First-principles data

formula; symmetry; system; experiment; theory; remark; formation energy [eV per atom]
La1 Pt5; P6/mmm, No. 191; -; -; DFT (PBE); doubtful: it includes the strain energy of another functional's geometry; -0.73
As1 In3 P1 Sb1; Imm2, No. 44; -; -; r2SCAN meta-GGA; -; -0.30
Al1 In5 N6; P31m, No. 157; -; -; MACE-MPA-0+D3(BJ) (machine-learned potential); -; -0.29
Ge5 Si7; Cm, No. 8; -; -; DFT (PBEsol); -; 0.02
Mo1 Se4 W1; C2/m, No. 12; -; -; PBE+D3(BJ); -; -0.62
Cd1 Cl3 Hg1 P3 Zr2; Cm, No. 8; -; -; PBE+D3(BJ); -; -0.72
Al1 As1 In1 P1; Pm, No. 6; -; -; LAK; doubtful: it includes the strain energy of another functional's geometry; -0.53
MoPt2-type VPt2; Immm, No. 71; -; formation enthalpy = -111.6 kJ/mol (direct synthesis calorimetry at 1473 K); DFT-LDA; doubtful: it includes the strain energy of another functional's geometry; -0.54
Li16Nb2N8O; R-3; -; -; RPBE; doubtful: it includes the strain energy of another functional's geometry; -0.77
CdZnS2; P63mc; -; -; PET-OMat-S (machine-learned potential); -; -0.70
S5 Se3 Sn2 Zr2; -; free-standing 2D crystal; -; r2SCAN meta-GGA; doubtful: it includes the strain energy of another functional's geometry; -1.03
C2 Hf1 Si2 Zr3; Pm, No. 6; -; -; DFT (PBEsol); -; -0.52
Al1 B3 N4; P63mc, No. 186; -; -; PBE+D2; doubtful: it includes the strain energy of another functional's geometry; -1.13
Hf2 Se6 V1; C2/m, No. 12; free-standing 2D crystal, 1 layer; -; PBE+D3(BJ); -; -0.96
tetragonal zircon BiVO4; I41/amd; -; -; WC; doubtful: it includes the strain energy of another functional's geometry; -1.97
HfZrSeS5; Pm; -; -; PBE+D3(BJ); -; -1.34
Cd1 Mg1 O6 Zn4; P3m1, No. 156; -; -; DFT (PBEsol); -; -1.59
rock-salt stannous selenide; Fm-3m, No. 225; -; SnSe (Pnma): formation enthalpy = -21.5 kcal/mol (298 K); DFT (PBEsol); -; -0.44
Cd12 S10 Se1 Te1; P1, No. 1; -; -; DFT (PBEsol); -; -0.59
Ge1 Nb1 Sb1; P4/nmm, No. 129; -; -; PET-OMat-S (machine-learned potential); -; -0.33
Ti1 W3; Cmmm, No. 65; -; -; DFT (PBEsol); -; -0.04
Hf1 Li8 O6; R-3, No. 148; -; -; SevenNet-0 (machine-learned potential); -; -2.25
Al3 In2 Mg3 O12 Sc1; Cm, No. 8; -; -; DFT (PBEsol); -; -2.72
Hf1 O6 Pb1 Sr1 Ti1; Pmm2, No. 25; -; -; SevenNet-l3i5 (machine-learned potential); -; -2.84
wurtzite CuCl; P63mc; -; CuCl (F-43m): formation enthalpy = -137.2 kJ/mol; SevenNet-l3i5 (machine-learned potential); -; -0.42
C6 Ge1 Pb8 Sn1; F-43m, No. 216; -; -; DFT (PBE); -; 1.32
Al3 As2 P1; P3m1, No. 156; -; -; PET-OMAD-S (machine-learned potential); -; -0.47
Nb1 O8 Sc2 Ta1; C2, No. 5; -; -; DFT (PBE); -; -3.11
N3 Nb2 Ta4; C2/m, No. 12; -; -; PET-OMAD-S (machine-learned potential); -; -1.08
Ag3 N1 O4; P-43n, No. 218; -; -; PBE+D3; doubtful: it includes the strain energy of another functional's geometry; 0.01
GeSb2Se4; R3m; -; -; r2SCAN+rVV10; doubtful: it includes the strain energy of another functional's geometry; -0.23
Al1 Mg1 O6 Sr1 Ta1; F-43m, No. 216; -; -; MACE-MPA-0 (machine-learned potential); -; -2.93